Computed values

Calculations on a (1 1 0)-oriented Sc3Ti4WTc4Ru4 surface (Fm-3m, cubic) with r²SCAN yield a surface energy γ of 2.43 J m⁻². Calculations on IrPd14Ge5Te6 (Cm, monoclinic) with r²SCAN yield a net magnetic moment μ of 0.00 μB per atom. As measured, AgIn5Se8 (P-42m) has a volume of 27.86 Å³/atom (diffraction). Calculations on AgIn5Se8 (F-43m, cubic) with r2SCAN+rVV10 yield an atomic volume of 26.2 A^3/atom. Calculations on the (201) surface of Ba16GdSc15O40 (Pm) with r²SCAN yield a surface energy γ of 0.82 J m⁻². Calculations on Bi3Sc3Mo2Se10S3 (P312, trigonal) with HSE06+D3 yield a heat of formation of -1.03 eV atom⁻¹. With r2SCAN+D4, we obtain for LiSiO(OH)3 (Pc) a calculated density of 2.20 g/cm³ and a signed distance to the hull of all other phases (positive above) of 39 meV per atom. With r²SCAN, we obtain for NaBaV3O9 (P-6c2, hexagonal) a calculated band gap E_g of 3.37 eV. With r2SCAN+rVV10, we obtain for LaOs2Si (Cmcm, orthorhombic) a heat of formation of -0.44 eV atom⁻¹. With r2SCAN+rVV10, we obtain for the (1-11) surface of Si3O3(PO4)2 (P1) (remark: may be polar) a surface energy γ of 1.62 J m⁻². With r²SCAN, we obtain for Zr(TeO3)2 (P41212, tetragonal) a calculated density of 5.05 g/cm³, a signed distance to the hull of all other phases (positive above) of 47 meV per atom and an atomization energy per atom of 4.95 eV atom⁻¹. Calculations on RuPtZn6 (Fm-3m, cubic) with r²SCAN yield an atomic volume of 13.7 A^3/atom. Calculations on GaAl6Sb7 (R3, rhombohedral) with r2SCAN+rVV10 yield a calculated density of 4.42 g/cm³, a signed distance to the hull of all other phases (positive above) of 1 meV per atom and an atomization energy per atom of 3.45 eV atom⁻¹. Calculations on RbNa2Th6Mg8P8N6H (R3m, rhombohedral) with r2SCAN+rVV10 yield a net magnetic moment μ of 0.00 μB per atom. With r²SCAN, we obtain for Mg6Cd4Ti8O9 (P-3m1, trigonal) a net magnetic moment μ of 0.00 μB per atom. Calculations on PbIn15O24 (P2, monoclinic) with HSE06 yield a heat of formation of -1.57 eV atom⁻¹. With r²SCAN, we obtain for Y3Ir4Pb2 (I4/mmm, tetragonal) a net magnetic moment μ of 0.00 μB per atom. Calculations on an interstitial ruthenium atom in ZnAl(PO4)F2 (Pna21, orthorhombic) with r2SCAN, against HSE06's band edges yield an E_C − E_D of 2.81 eV, an acceptor charge transition level referenced to the VBM of 5.23 eV and an ionization energy of the deepest defect level, measured from the nearer band edge of 3.15 eV. With r²SCAN, we obtain for a (0 0 1)-oriented CsLuF4 surface (Pmma, orthorhombic) a valence band maximum below the vacuum level of 5.72 eV. With r²SCAN, we obtain for ordered Cd0.125Zn0.875P2 (C2, monoclinic) a calculated density of 3.67 g/cm³, a signed distance to the hull of all other phases (positive above) of 4 meV per atom and an atomization energy per atom of 3.04 eV atom⁻¹. With r²SCAN, we obtain for HfTi2Au6 (Immm, orthorhombic) a heat of formation of -0.53 eV atom⁻¹. Calculations on RbAc6P5Te2 (P63/mmc, hexagonal) with HSE06 yield a net magnetic moment μ of 0.00 μB per atom. Calculations on GaAl2Se3 (P-3c1) with G₀W₀@r2SCAN (with r2SCAN's spin-orbit coupling added) yield a calculated spin-orbit-corrected G0W0 minimum direct gap of 2.78 eV and a smallest vertical gap minus band gap by single-shot GW including spin-orbit effects of 0.18 eV. With HSE06, we obtain for YNb3O6 (P6322) a calculated band gap E_g of 2.28 eV. With r2SCAN+rVV10, we obtain for Cs8PdI6 (Fm-3m, cubic) a calculated band gap E_g of 1.42 eV. With a hybrid's calculation of manganese's light (HSE06 ΔSCF on r2SCAN+U's structure, scaled to measurement), we obtain for Zn2GeO4 (P4122, tetragonal) an emission energy E_em of Mn²⁺ of 2.36 eV. Calculations on Nb4FeOs3Sb4 (P-43m, cubic) with HSE06 yield a calculated band gap E_g of 0.97 eV. In experiments on CrB2 (P6/mmm), the ordered moment is 0.5 μB (hexagonal C32 (AlB2-type), single crystal, for Cr, neutron scattering). Calculations on AlB2-type CrB2 (P6/mmm, hexagonal) with r²SCAN yield a largest atomic magnetic moment of 1.91 μB, a net magnetization of 0.00 T, a magnitude of the spin polarisation of the Fermi-level density of states of 0.00 % and an energy change from FM to the most stable non-FM ordering of -28 meV per magnetic atom. With r2SCAN+D4, we obtain for Y2O2(CO3) (Cmcm, orthorhombic) a heat of formation of -3.10 eV atom⁻¹. Calculations on NaGaSe2 (I4/mcm, tetragonal) with r²SCAN yield an atomic volume of 23.1 A^3/atom. With HSE06, we obtain for Sc3AlO6 (Ia-3, cubic) a calculated band gap E_g of 4.85 eV. Calculations on NiPd3Si4 (Pmc21, orthorhombic) with r²SCAN yield an atomic volume of 14.0 A^3/atom. With r²SCAN, we obtain for w-BN (P63mc) an electron density-of-states effective mass of 0.67 m_0, a hole density-of-states effective mass of 1.49 m_0, a m*_e along the lightest axis of 0.30 m_0, an effective electron mass m_n* in the direction of largest mass of 0.50 m_0, an abs(E_c↑ − E_c↓) of 0.00 eV and a minimum energy spacing between the highest and second-highest valence bands near the band edge of 0.00 eV.